Computed values

Calculations on Au<sub>2</sub>SnSb (space group R-3m) (-0.75% biaxial strain in the (11-20) plane) with HSE12s yield a calculated band-gap energy of 0.00 eV. With HSE06 hybrid DFT, we obtain for KInS2 (space group R3m) a calculated band-gap energy of 2.99 eV. Calculations on CuSnAsTe (space group R3m) with vdW-DF-cx yield a calculated band-gap energy of 0.00 eV. Calculations on WN2 (space group P-6m2) (-1.2% biaxial strain in the (10-10) plane) with HSE06 hybrid DFT yield a calculated band-gap energy of 1.59 eV. Calculations on NaY<sub>2</sub>AgSe<sub>4</sub> (space group P2/m) (-2% uniaxial strain along [010]) with r²SCAN0 yield a calculated band-gap energy of 3.35 eV. With DFT (PBEsol), we obtain for Be<sub>4</sub>SO<sub>3</sub> (space group Amm2) (-2% biaxial strain in the (001) plane) a calculated band-gap energy of 2.69 eV. Calculations on LaHg<sub>3</sub>Al (space group I4mm) (+1% biaxial strain in the (001) plane) with HSEsol yield a calculated band-gap energy of 0.00 eV. With HSE06 hybrid DFT, we obtain for In<sub>3</sub>Al<sub>2</sub>P<sub>3</sub>As<sub>2</sub> (space group Imm2) (on the lattice of In3Ga2P3As2) a calculated band-gap energy of 1.79 eV. With DSH, we obtain for Cd4S3Te (space group Pm) a calculated band-gap energy of 1.68 eV. With HSE06 hybrid DFT, we obtain for InGa<sub>6</sub>P<sub>7</sub> (space group R3m) (-2% biaxial strain in the (0001) plane) a calculated band-gap energy of 1.75 eV. Calculations on HfZrGe2O8 (space group I-4m2) (+1.6% biaxial strain in the (100) plane, other dimensions held) with HSE06 hybrid DFT yield a calculated band-gap energy of 6.01 eV. With DFT (PBEsol), we obtain for Ba2LiAuO4 (space group P4/mmm) a calculated band-gap energy of 0.96 eV. With r2SCAN meta-GGA, we obtain for In4GaAs2P3 (space group R3m) a calculated band-gap energy of 0.31 eV. With HSE06 hybrid DFT, we obtain for rutile SnO<sub>2</sub> (-2% uniaxial strain along [001]) a calculated band-gap energy of 3.05 eV. As measured, SnO2 (P42/mnm) has a band gap of 3.6 eV (n-type). Calculations on Cd<sub>4</sub>Cu<sub>4</sub>As<sub>3</sub>P (space group I4mm) with DFT (PBEsol) yield a calculated band-gap energy of 0.00 eV. Calculations on CdZnSn<sub>2</sub>As<sub>4</sub> (space group I-4) (at 3 GPa) with WC yield a calculated band-gap energy of 0.00 eV. Calculations on CuAuIn2 (space group P4/mmm) (at 10 GPa) with HSE06 hybrid DFT yield a calculated band-gap energy of 0.00 eV. Calculations on open-framework Si (Si24) with evGW0@r²SCAN yield a calculated band-gap energy of 1.05 eV. Measurements on Si (Cmcm) find a band gap of 1.35 eV (Si24, quasi-direct). Calculations on Y<sub>2</sub>SbSe (space group R-3m) with mBEEF yield a calculated band-gap energy of 0.00 eV. With HSE06 hybrid DFT, we obtain for chalcopyrite ZnGeAs<sub>2</sub> (space group I-42d) (at 2 GPa) a calculated band-gap energy of 1.18 eV. In the lab, ZnGeAs2 (I-42d) at ambient pressure shows a band gap of 1.15 eV. With HSE12, we obtain for HfNb<sub>3</sub>C<sub>2</sub>N<sub>2</sub> (space group Pmmm) a calculated band-gap energy of 0.00 eV. With DFT (PBEsol), we obtain for Cu<sub>2</sub>CdSiSSe<sub>3</sub> (space group Cm) (-0.8% uniaxial strain along [100]) a calculated band-gap energy of 0.52 eV. With HSE06 hybrid DFT, we obtain for GeAs2S4 (space group R-3m) a calculated band-gap energy of 1.11 eV. Calculations on SrYAg2 (space group P4/mmm) (on the lattice of SrCaAg2) with MS-B86bl yield a calculated band-gap energy of 0.00 eV. With GW (G0W0@r²SCAN), we obtain for GaAlSe<sub>3</sub> (space group Cc) a calculated band-gap energy of 2.80 eV. Calculations on CaAl<sub>2</sub>S<sub>4</sub> (space group I422) with DD-r²SCANH yield a calculated band-gap energy of 5.42 eV. Experiment gives CaAl2S4 (Fddd) a band gap of 4.83 eV (single crystal, 13 K, optical absorption). Calculations on InGaS<sub>2</sub>Se (space group Cmc2<sub>1</sub>) (-2.25% uniaxial strain along [010], other dimensions held) with DFT-LDA yield a calculated band-gap energy of 1.19 eV. Calculations on BaPb<sub>3</sub>Se<sub>4</sub> (space group Cmmm) (on the lattice of BaPb3S4) with MN15 yield a calculated band-gap energy of 2.26 eV. With DFT (PBEsol), we obtain for tetragonal SiS2 (space group I-42d) (+0.5% uniaxial strain along [100]) a calculated band-gap energy of 2.92 eV. Calculations on NbCoMo<sub>4</sub> (space group Cmmm) (on the lattice of NbWMo4) with DFT (PBEsol) yield a calculated band-gap energy of 0.00 eV. With OFR2, we obtain for Al<sub>2</sub>ZrO<sub>5</sub> (space group Cmcm) (+1% biaxial strain in the (001) plane) a calculated band-gap energy of 4.79 eV. With MS0, we obtain for BaSrMg2 (space group P4/mmm) a calculated band-gap energy of 0.00 eV.